Computed values

Ag2ZnSnS3Te (space group Cm), +3% shear strain between [100] and [010] by MN15 → calculated min. direct gap 2.310 eV
rhombohedral In5GaAlN7 (space group R3m) by DFT (PBEsol) → calculated min. direct gap 0.606 eV
rhombohedral IrTeBr (space group R3m) by RS-DDH+SOC → calculated min. direct gap 1.693 eV
BaMgAg2V2O8 (space group P-3), -1.6% uniaxial strain along [0001] by DFT (PBEsol) → calculated min. direct gap 2.836 eV
rhombohedral B7P2AsSb4 (space group R3m) by MS1 → calculated min. direct gap 1.196 eV
monoclinic Mg2LaTaO6 (space group C2/m) by M06 → calculated min. direct gap 5.449 eV
trigonal Ga7AlTe2Se6 (space group P3m1), uniaxial strain ε = -2% along [1-100] by HSE06+D3(BJ) → calculated min. direct gap 1.690 eV
monoclinic Sr3N2 (space group C2/m), uniaxial strain ε = +3% along [100] by HSE06 hybrid DFT → calculated min. direct gap 1.476 eV
trigonal In6AsP5 (space group P31m), +1.5% shear, axes [11-20] and [1-100] by HSE06 hybrid DFT → calculated min. direct gap 1.235 eV, energy relative to the unstrained structure 0.625 meV per atom, τ 0.512 GPa
trigonal Mg6SeS2Te3 (space group P31m), (0001)-plane biaxial strain: +0.5% by r²SCAN0 → calculated min. direct gap 3.481 eV
Hf4ZrSe10, 2D sheet, both in-plane lattice constants changed by +3% by r2SCAN meta-GGA → calculated min. direct gap 1.667 eV
cubic Sr2ZrSnO6 (space group Fm-3m) by HSE06 hybrid DFT → calculated min. direct gap 5.882 eV
trigonal RbAlSe2O8 (space group P-3m1), at p = 8 GPa by B1WC → calculated min. direct gap 5.123 eV
orthorhombic C4H10N2O2 (space group Pnma), (100)-plane biaxial strain: +1.6% by PBEsol+D3(BJ) → calculated min. direct gap 4.299 eV
Ca2Ga2O5 (space group Ima2), -2% biaxial strain in the (001) plane by HSE06 hybrid DFT → calculated min. direct gap 4.306 eV
ZnBeSeTe (space group P3m1) by PBE0 → calculated min. direct gap 2.775 eV
Cd6TeS5 (space group P31m) by HSE06 hybrid DFT → calculated min. direct gap 1.984 eV, harmonic mean of the directional hole effective masses 0.412 m_e
rhombohedral SrGeF6 (space group R-3) by M05-2X → calculated min. direct gap 12.93 eV
tetragonal MgHg2Be2Te5 (space group I-4m2) by r2SCAN meta-GGA → calculated min. direct gap 1.210 eV
orthorhombic Ga5Al3PSb7 (space group Pmm2) by HSE06 hybrid DFT → calculated min. direct gap 1.033 eV
rhombohedral KClF6 (space group R-3m), under biaxial strain of +1.6% in the (11-20) plane, other dimensions fixed by DSH → calculated min. direct gap 7.211 eV
tetragonal SrPbMo2O8 (space group I-4), uniaxial strain ε = -0.8% along [001] by HSE06 hybrid DFT → calculated min. direct gap 4.729 eV, energy relative to the unstrained structure 0.178 meV per atom, longitudinal stress in uniaxial tension (+) or compression (−) -0.591 GPa
trigonal CaSnTeO6 (space group P312), uniaxial strain ε = +1% along [1-100] by SG4 → calculated min. direct gap 2.957 eV
InAlPAs (space group P3m1), +1.5% uniaxial strain along [1-100] by DFT-LDA → calculated min. direct gap 0.705 eV
Rb2TeO2F4 (space group I4/m), -2.25% uniaxial strain along [100], other dimensions held by HSE06 hybrid DFT → calculated min. direct gap 5.398 eV, median photon energy of the optical transitions 15.03 eV, energy relative to the unstrained structure 1.010 meV per atom, longitudinal stress in uniaxial tension (+) or compression (−) -0.564 GPa
triclinic C14H14B2N2O12Pt (space group P-1) by rVV10 → calculated min. direct gap 1.608 eV
C9H5N (space group P-1), +1.5% biaxial strain in the (001) plane by r²SCAN+rVV10 → calculated min. direct gap 3.161 eV
triclinic SnSiGeO6 (space group P1) by HSE06@PBE → calculated min. direct gap 4.998 eV
tetragonal Al5PAs2Sb2 (space group I-4m2), keeping the Ga5PAs2Sb2 lattice by r2SCAN meta-GGA → calculated min. direct gap 1.221 eV
rhombohedral Rb2CaSe2O8 (space group R-3m), under biaxial strain of -2.25% in the (0001) plane, other dimensions fixed by PBEsol+D3(BJ) → calculated min. direct gap 4.098 eV
rhombohedral Na2PdBr6 (space group R-3) by HSE06+D3(BJ) → calculated min. direct gap 2.073 eV
GaS (space group R-3m), +2% biaxial strain in the (10-10) plane by MN12-SX → calculated min. direct gap 2.591 eV; vs measured: GaS (3-layer polytype, R-3m): band gap = 2.55 eV (film, room-temperature photoluminescence)